| compound | symmetry | case | method | remark | result | observed |
|---|---|---|---|---|---|---|
| cubic TaMnIrTl | F$\bar{4}$3m | - | TM | - | calculated E$_g$ 0.00 eV | - |
| trigonal Pt$_5$Se$_6$Te$_4$ | P3m1 | uniaxial strain ∥ [11$\bar{2}$0]: +0.75% | rVV10 | - | softest optical mode frequency at q = 0 (negative if unstable) 20.24 cm^-1 | - |
| Cu2ZnSnSe4 | I-42m | - | PBEsol | - | bulk modulus 66 GPa | - |
| zinc-blende CdSe | - | uniaxial strain ∥ [111]: -1.5% | Stillinger-Weber (force field) | - | atomic volume 27.5 Å3/atom | unstrained CdSe (P63mc): volume = 28.05 Å³/atom (diffraction) |
| NiAs-type IrSn | P63/mmc | - | SCAN+rVV10 | - | atomic volume 18.8 Å3/atom | volume = 19.05 Å³/atom (diffraction) |
| trigonal Ru$_3$IrNi$_2$ | P3m1 | - | PET-OMat-S (machine-learned potential) | - | heat of formation 0.05 eV atom⁻¹ | - |
| trigonal CsNaPbF$_6$ | P312 | - | HSE06 | - | calculated E$_g$ 5.75 eV | - |
| monoclinic Mg$_2$Zn$_2$Se$_3$Te | C2 | - | PBEsol | - | softest optical mode frequency at q = 0 (negative if unstable) 62.98 cm^-1 | - |
| cubic Zn$_2$PbO$_4$ | Fd$\bar{3}$m | - | PBEsol+U | - | atomic volume 11.8 Å3/atom | - |
| rhombohedral CaAl$_2$TiO$_6$ | R$\bar{3}$ | - | mTASK | doubtful | harmonic average of the effective mass of holes over crystal directions 1.046 m_e | - |
| Ir2Si | Fm-3m | - | HSE06 | - | average DOS within approximately ±0.2 eV of the Fermi level 0.592 states/eV per atom; mean Fermi speed 8.368 10⁵ m/s | - |
| rhombohedral In$_2$SnS | R$\bar{3}$m | - | LDA | - | softest optical mode frequency at q = 0 (negative if unstable) 76.02 cm^-1 | - |
| hexagonal KAgF$_2$ | P6$_3$/mmc | (11$\bar{2}$0) plane strained biaxially by -1.5% | r2SCAN+D3(BJ) | - | atomic volume 16.0 Å3/atom | - |
| cubic Hf$_2$WPt | Fm$\bar{3}$m | - | PBEsol | - | average DOS within approximately ±0.2 eV of the Fermi level 0.285 states/eV per atom; mean Fermi speed 4.256 10⁵ m/s; Hill shear modulus 86.57 GPa; Hill-averaged Young's modulus 226.9 GPa; c$_{11}$ 309.7 GPa; c$_{12}$ 144.4 GPa | - |
| Zn4SeS2Te | Cm | +3.6% uniaxial strain along [100], other dimensions held | PBEsol | without LO-TO splitting | top zone-centre optical mode 278 cm^-1 | - |
| cubic LiLuPdSn | F$\bar{4}$3m | - | SG4 | doubtful | ε(0) 26.4 | - |
| tetragonal ZrTa$_2$PdZn$_2$ | I4mm | - | HSE06 | - | heat of formation -0.05 eV atom⁻¹ | - |
| orthorhombic In$_6$PSb$_5$ | Pmm2 | - | r2SCAN | - | heat of formation -0.24 eV atom⁻¹ | - |
| cubic TiRh$_2$In | Fm$\bar{3}$m | - | r2SCAN+SOC | - | atomic volume 15.5 Å3/atom | - |
| monoclinic Cd$_3$Zn$_2$STe$_4$ | Cm | - | HSE06 | - | calculated E$_g$ 1.60 eV | - |
| orthorhombic Au$_2$TiSe$_3$ | Imm2 | - | r2SCAN | - | atomic volume 24.8 Å3/atom | - |
| β-KrF$_2$ | - | 1 GPa | HSE06 | - | calculated minimum direct band gap 4.965 eV | - |
| tetragonal WMoSi$_4$ | P4/nmm | - | r2SCAN | - | electrical resistivity at 300 K 13.7 μΩ cm | - |
| orthorhombic Mo$_3$Cu | Cmmm | - | RPA@r2SCAN | - | heat of formation 0.16 eV atom⁻¹ | - |